Compound	Symmetry	measured	Method	Result
DGG garnet	-	-	B3LYP	high-frequency dielectric constant 3.68
rock salt ytterbium monophosphide	-	-	BEEF-vdW	formation energy from the elements -1.13 eV/atom
LaRu4P12	Im-3	a = 8.06 Å (filled skutterudite)	r²SCAN+D4	unit-cell parameter a 8.061 Å
rock salt yttrium monoantimonide	Fm-3m, no. 225	volume 29.28 Å³/atom (diffraction)	DFT-r2SCAN	cell volume per atom 29.9 A^3/atom